With r2SCAN+rVV10, we obtain for bis(ethylcyclopentadienyl)ruthenium adsorbed on hydroxylated m-ZrO₂(1̄11), bridging OH coverage 4.5 nm⁻² (1.33 nm² surface unit cell) a shortest distance from the molecule's H to the surface's Zr of 2.57 Å and a net Bader charge of the adsorbed molecule of 0.03 e. With harmonic transition-state theory on RPBE//rev-vdW-DF2, we obtain for the reaction Ru(EtCp)(dmpd)* → Ru(dmpd)* + (EtCp)* on Ru(0001) precovered with 10.1 H per nm² (1.59 nm² cell, dmpd: 2,4-dimethylpentadienyl) (remark: the layer rearranges into a higher form than its reference, and a lower one may exist; the search may have missed a lower arrangement of the layer; DFT didn't follow the whole path; the saddle is mainly another motion than the bond's breaking; may be too fast, as any rise to the separated fragments isn't counted; the reactant is unbound in this method, so this means little) a log10 of the forward rate constant in s⁻¹ (200 °C) of -8.0, a log10 of the forward rate constant in s⁻¹ (300 °C) of -4.3 and a log10 of the forward rate constant in s⁻¹ (400 °C) of -1.8. With RPBE//r2SCAN+rVV10, we obtain for the etch step (*O)3Si(CF3) + HF(g) → (*O)2SiF(CF3) + *OH (HF breaking the Si-O back bond) on hydroxylated (101) face of α-cristobalite (SiO₂) bearing 4.9 Q³ silanols per nm² (1.63 nm² supercell) (remark: r2SCAN+rVV10 missed its lab check on barriers) an activation barrier (from the adsorbed state) of 1.50 eV, a transition-state energy (relative to the separated reactants) of 1.27 eV and a reverse barrier of 1.37 eV. Calculations on a Zn atom (bonded to 5 O; to 4 O without the defect; 2.28 Å from the defect) at interstitial H (charge +1; as a hydroxyl; nearest metals Zn at 2.3 Å, In at 2.4 Å, In at 2.5 Å, Zn at 2.6 Å and In at 3.0 Å) in amorphous indium gallium zinc oxide with an atomic ratio of In:Ga:Zn = 5:1:6 with DFT-r2SCAN (remark: such values missed their lab check; a learned potential made the glass) yield a quadrupole coupling C_Q of ⁶⁷Zn of 21.4 MHz and a field-gradient asymmetry η of 0.23. With LAK on r2SCAN geometries, we obtain for an O atom (bonded to 2 In and 2 Zn; 2.48 Å from the defect) at an O vacancy holding one H (charge -1; as H on metal; the missing O was bonded to 2 In, 1 Ga and 1 Zn; nearest metals Ga at 1.9 Å, Zn at 1.9 Å, In at 2.1 Å, In at 2.3 Å and In at 3.7 Å) in amorphous indium gallium zinc oxide with an atomic ratio of In:Ga:Zn = 3:1:2 (remark: such values missed their lab check; a learned potential made the glass; metals trap two of the electrons, and in HSE06 such forms are almost never as stable as charge +1) a quadrupole coupling C_Q of ¹⁷O of -2.43 MHz. With PBEsol ΔSCF on r2SCAN geometries, we obtain for an O atom (bonded to 5 Ti at 2.05 to 2.23 Å; 0.1 Å from the defect's centre; in the electrode's outer plane) at an N vacancy (in the electrode's outer plane) in a stack of TiN(001)/a-HfO₂/TiN(001) stack with 5.2 extra O atoms per nm² (remark: atoms' shifts narrowly missed their lab check; one small model of the interface; the stack has a lower, rebuilt form; atoms move off their sites; the shift's zero is unsure by a few tenths of an eV) a core-level O 1s binding-energy shift (relative to the mean line 3 to 5.5 Å from the metal in the amorphous HfO2 without the defect) of 0.71 eV, an initial-state part of the O 1s shift (relative to the mean line 3 to 5.5 Å from the metal in the amorphous HfO2 without the defect) of 1.61 eV and a final-state (screening) part of the O 1s shift (relative to the mean line 3 to 5.5 Å from the metal in the amorphous HfO2 without the defect) of -0.90 eV. Calculations on the etch step *RhCl2 + *Cl → RhCl3(g) (the Rh is an adatom, and takes Cl from the terrace) on Rh(111) with a terrace Cl coverage of 4.0 nm⁻² (surface unit cell of 0.99 nm²) with rev-vdW-DF2//r2SCAN+rVV10 (remark: not checked against measurements; its electronic state is in doubt; r2SCAN+rVV10's magnetism here may be an artefact; the open-shell product is less sure) yield a reaction energy (to the separated products) of 4.81 eV, a desorption energy of the gaseous product of 4.61 eV and a desorption energy of the gaseous product (from its lowest adsorbed form found) of 4.85 eV. Calculations on Hf₃P₂ (Pnma) (setting with b shortest and a longest) with DFT-r2SCAN yield a lattice constant a of 10.173 Å, a lattice constant b of 3.584 Å and a lattice constant c of 9.820 Å. When it is measured, a = 10.128, b = 3.571, c = 9.868 Å (293 K, diffraction, on the paper's own axes). With PBE0-D3(BJ)//ωB97X-D3(BJ), we obtain for the gas-phase dissociative electron attachment e⁻ + CuH(vtms) → Cu(vtms)⁻ (as loosely held pieces) + H (vtms: vinyltrimethylsilane) (remark: not checked against measurements) a thermochemical threshold energy at 0 K of 2.44 eV. Calculations on the gas-phase reaction TaCpCl4 → TaCl4 + Cp with CCSD(T)//PBE0-D3(BJ) (remark: not checked against measurements) yield a bond dissociation enthalpy at 298 K of 287.5 kJ/mol. Calculations on the gas-phase dissociative electron attachment e⁻ + IrCp(C2Me2)(CO) → IrCp(CO)⁻ + MeC≡CMe (C2Me2: 2-butyne) with ωB97M-V//ωB97X-D3(BJ) (remark: not checked against measurements) yield a thermochemical threshold energy at 0 K of 0.93 eV. With scalar-relativistic r2SCAN, we obtain for the Kr + Os system (two neutral atoms in free space) (pair energy minus the sum of the isolated-atom energies, lowest state found) (remark: not checked against measurements; lacks spin-orbit coupling, which matters here) an interaction energy (1.1 Å apart) of 142.7 eV, an interaction energy (1.2 Å apart) of 91.47 eV, an interaction energy (1.3 Å apart) of 59.29 eV, an interaction energy (1.4 Å apart) of 38.75 eV, an interaction energy (1.5 Å apart) of 25.47 eV and an interaction energy (1.6 Å apart) of 16.87 eV. Calculations on a vanadium-for-indium substitution in indium gallium zinc oxide (R3m) with DD-RSH-CAM (remark: this method missed its lab check on levels) yield a zero phonon line (hole capture at charge 0) of 2.40 eV, a relaxation energy (hole capture at charge 0) of 1.19 eV, a mean phonon energy (hole capture at charge 0) of 66 meV, a lower bound on the Huang Rhys factor (hole capture at charge 0) of 18.1, a classical barrier to nonradiative capture (hole capture at charge 0) of 0.31 eV and an emission peak if radiative (hole capture at charge 0) of 1.21 eV. Calculations on In-doped layered hexagonal AlN (4.17% of cation sites, layers held flat) (fully relaxed, single Al₄₆In₂N₄₈ SQS) with HSE06 on r2SCAN+rVV10 geometries (remark: not checked against measurements) yield an energy relative to the wurtzite phase of 245.2 meV per formula unit. Calculations on a Zn atom (bonded to 4 O; 3.97 Å from the defect) at an O vacancy (charge 0; the missing O was bonded to 4 Zn; nearest metals Zn at 1.5 Å, Zn at 1.6 Å, Zn at 2.3 Å, Zn at 2.4 Å and Zn at 3.6 Å) in amorphous Ga-Zn-O with Ga:Zn = 1:5 with DFT-r2SCAN (remark: such values missed their lab check; a learned potential made the glass) yield a quadrupole coupling C_Q of ⁶⁷Zn of 19.4 MHz and a field-gradient asymmetry η of 0.59. With HSE06 on r2SCAN geometries, we obtain for an In atom (bonded to 5 O; 3.29 Å from the defect) at interstitial H (charge +1; as a hydroxyl; nearest metals Zn at 2.5 Å, Zn at 2.7 Å, Ga at 2.8 Å, In at 2.8 Å and In at 2.9 Å) in amorphous indium gallium zinc oxide with an atomic ratio of In:Ga:Zn = 2:2:1 (remark: such values missed their lab check, which had only other elements; a learned potential made the glass) a quadrupole coupling C_Q of ¹¹⁵In of 156 MHz.